Simulation summary

| Compound | Space group | Case | Functional | Result | measured |
|---|---|---|---|---|---|
| CaO (quicklime) | P63/mmc, hexagonal | +1.5% biaxial strain in the (0001) plane, other dimensions held | HSE06 | computed smallest direct gap 4.943 eV | unstrained CaO (Fm-3m): smallest direct gap = 7.08 eV (assigned to Γ though others put the least direct gap at X, at an unstated temperature) |
| Na4Br3Cl | Pm-3m | - | PET-MAD-S 1.6 (machine-learned potential) | energy of mixing from NaBr and NaCl in the Fm-3m structure 9.549 meV/atom | - |